First-principles data

We ran rev-vdW-DF2 on Co3InSn2 in P4mm and found that its density of states within about 0.2 eV of the Fermi level is 0.917 states/eV per atom, its spin polarisation near the Fermi level is -42.26 % and its largest spin moment on one atom is 1.513 μB.

When Ni3AgCu2Al2 in Pmmm, no. 47 (lattice fixed to that of Pt3AgCu2Al2) is calculated with DFT-PBEsol, the bulk modulus is 79 GPa.

When C10H4Cl2N4S4 in P21/c is calculated with HISS, the theoretical smallest direct gap is 1.668 eV and the hole mass (harmonic mean over directions) is 0.878 m_e.

When HfCuGeSi in P4/nmm, no. 129 is calculated with OFR2, the volume is 15.4 Å³/atom.

When HfSn3S7Te in P3m1, no. 156 is calculated with PET-MAD-S 1.6 (machine-learned potential) (remark: doubtful: it includes the strain energy of another functional's geometry), the formation energy is -0.77 eV/atom.

We ran DFT-HSE06 on Mn2Ni4PtPd in Pmmm (+0.75% biaxial strain in the (001) plane) and found that its density of states within about 0.2 eV of the Fermi level is 0.306 states/eV per atom, its spin polarisation near the Fermi level is -13.28 %, its largest spin moment on one atom is 4.232 μB, its energy relative to the unstrained cell is 0.320 meV/atom and its mean in-plane stress, positive in tension is -0.698 GPa.

We ran DFT-r2SCAN on Y4PdNi2Zn in R-3m, no. 166 and found that its elastic constant C33 is 125.7 GPa, its elastic constant C44 is 32.26 GPa, its Poisson's ratio (Hill average) is 0.331, its longitudinal speed of sound in a polycrystal is 4.422 km/s, its transverse speed of sound in a polycrystal is 2.223 km/s and its elastic Debye temperature is 270.9 K.

We ran DFT-PBEsol on Hg2Tl4SeO in P2/m and found that its bulk modulus is 21 GPa.

We ran rVV10 on C10H14O4Pt in P-1 (at 4 GPa) (remark: without LO-TO splitting) and found that its highest zone-center phonon frequency is 3151 cm-1.

We ran DFT-r2SCAN on Mg3Pb4S7 in R-3m and found that its lattice constant a is 3.957 Å, its lattice constant c is 70.05 Å, its density is 5.906 g/cm³, its mean distance to the nearest neighbour is 2.807 Å, its shortest distance from S to its first shell of neighbours is 2.669 Å and its longest distance from S to its first shell of neighbours is 2.966 Å.

We ran PET-OMat-S (machine-learned potential) on MnCo2Ga3 in P4/mmm, no. 123 (at 4 GPa) and found that its volume is 12.1 Å³/atom.

We ran MS-PBEl on Cu3Sb in Pm-3m, no. 221 and found that its density of states within about 0.2 eV of the Fermi level is 0.276 states/eV per atom and its mean Fermi velocity is 10.04 10⁵ m/s.

When Ba3CaTe2Se2 in Imm2, no. 44 is calculated with DFT-HSE06, the energy relative to the Cmmm order is -25.21 meV/atom.

We ran DFT-HSE06 on NbTa2Ge2Si4 in Fmm2, no. 42 and found that its theoretical band gap is 0.00 eV.

When MgIrLi2 in I4/mmm, no. 139 is calculated with PET-MAD-S 1.6 (machine-learned potential), the formation energy is -0.14 eV/atom.

When Mo2Ga2C in P63/mmc (+0.8% uniaxial strain along [0001]) is calculated with DFT-r2SCAN, the mean transverse strain is -0.279 %.

We ran PET-OMAD-S+D3(BJ) (machine-learned potential) on SbNS2Cl6 in Immm, no. 71 and found that its volume is 23.7 Å³/atom. Experiment gives it a volume of 26.22 Å³/atom (diffraction).

We ran DFT (LDA) on Ta6Pd7 in R-3m, no. 166 and found that its density of states within about 0.4 eV of the Fermi level is 0.958 states/eV per atom.

We ran DFT-r2SCAN on La2Mn2O5 in Pbam (+3% shear strain between [001] and [010]) and found that its mean distance to the nearest neighbour is 2.080 Å, its shortest distance from O to its first shell of neighbours is 1.961 Å and its longest distance from O to its first shell of neighbours is 2.003 Å.

We ran MACE-MPA-0 (machine-learned potential) on In3Al2GaN5As in Cm (-0.5% uniaxial strain along [010]) and found that its energy relative to the unstrained cell is 0.140 meV/atom and its uniaxial stress, positive in tension is -0.608 GPa.

We ran r²SCAN+SOC on VFe in P4/mmm, no. 123 (remark: doubtful) and found that its density of states within about 0.2 eV of the Fermi level is 0.851 states/eV per atom, its largest spin moment on one atom is 2.463 μB and its largest orbital moment on one atom, in size is 0.040 μB. When VFe (Pm-3m) is measured, the ordered moment is 0.9 μB (for Fe, ordered alloy, sublattice average, slight atomic disorder, neutron diffraction).

We ran DD-r²SCANH on rhombohedral BiAlO3 in R3c, no. 161 (+2% (10-10) biaxial strain) and found that its theoretical smallest direct gap is 4.856 eV.

When A15 Ta3Sn (at 2 GPa) is calculated with r²SCAN-L, the theoretical band gap is 0.00 eV. In the lab, Ta3Sn (A15, Pm-3n) at ambient pressure shows a band gap of 0 eV (a metal, no gap).

We ran SOGGA on CsRbCu2SbP in P-3m1, no. 164 and found that its formation energy is -0.05 eV/atom.